{"formula": "AgAlB4C4", "sg": "P2/m, #10", "xc": "DFT-PBE", "mean distance from the Al site to its 2 nearest neighbours [Å]": 2.092}
{"formula": "HfTiO4", "sg": "Pc", "case": "-1% biaxial strain in the (001) plane", "xc": "DFT-PBE", "remark": "doubtful", "hole mass (harmonic mean over directions) [m_e]": 2.980}
{"formula": "Sm2Co5B2C2", "sg": "Pbam, #55", "xc": "DFT-PBE", "lattice constant a [Å]": 8.557, "lattice constant b [Å]": 9.418, "lattice constant c [Å]": 3.043}
{"formula": "Ti2Sn3O10", "sg": "P4_2/mnm, #136", "xc": "MACE-MPA-0 (machine-learned potential)", "remark": "without LO-TO splitting", "highest zone-center phonon frequency [cm⁻¹]": 731}
{"formula": "Cu4In3AlO8", "sg": "P2/m, #10", "case": "uniaxial strain ε = -0.5% along [001]", "xc": "DFT-r2SCAN", "longest distance from Cu to its first shell of neighbours [Å]": 1.844, "mean transverse strain [%]": 0.197}
{"formula": "Co", "sg": "Fm-3m", "xc": "DFT-PBEsol", "volume [Å³ per atom]": 10, "lab value": "volume 11.13 Å³/atom (291 K, diffraction)"}
{"formula": "Ag6AlSb", "sg": "Pmm2, #25", "case": "uniaxial strain ε = +1% along [010]", "xc": "DFT-PBE", "lattice constant a [Å]": 4.760, "lattice constant b [Å]": 6.101, "lattice constant c [Å]": 5.120, "density [g/cm³]": 8.888, "mean distance to the nearest neighbour [Å]": 2.896, "shortest distance from Al to its first shell of neighbours [Å]": 2.880}
{"formula": "high tridymite (SiO2)", "xc": "revPBE+D3(BJ)", "calculated smallest direct gap [eV]": 6.348, "lab value": "SiO2 (P42/mnm): optical gap 8.75 eV (single crystal, 290 K, optical absorption threshold)"}
{"formula": "BaTiTe3", "sg": "P6_3/mmc, #194", "case": "ε_biax = +1% in the (0001) plane", "xc": "DFT-PBEsol", "calculated band gap [eV]": 0.0}
{"formula": "Co3Cu", "sg": "P-6m2, #187", "xc": "PET-OMat-S (machine-learned potential)", "formation energy [eV per atom]": 0.1}
{"formula": "In2AlN2As", "sg": "P3m1, #156", "xc": "PBE+D3", "volume [Å³ per atom]": 17}
{"formula": "CdSnO2", "sg": "P4mm, #99", "case": "fixed ZnSnO2 cell", "xc": "PBE+D3(BJ)", "calculated band gap [eV]": 0.4}
{"formula": "Pt2Cu3Al3", "sg": "P-6m2, #187", "xc": "MACE-MPA-0 (machine-learned potential)", "volume [Å³ per atom]": 15}
{"formula": "SnBr2", "sg": "P-3m1, #164", "case": "fixed NiBr2 cell", "xc": "DFT (LDA)", "elastic constant C11 [GPa]": 113.6, "elastic constant C12 [GPa]": 50.32, "elastic constant C13 [GPa]": 119.3, "elastic constant C33 [GPa]": 194.7, "elastic constant C44 [GPa]": 74.40}
{"formula": "TaNb2N3", "sg": "C2/m, #12", "xc": "DFT-PBEsol", "volume [Å³ per atom]": 11}
{"formula": "CsCu2Br3", "sg": "Cmcm, #63", "xc": "DFT-HSE06", "calculated band gap [eV]": 3.1, "lab value": "optical gap 3.89 eV (powder, photoluminescence excitation peak at room temperature)"}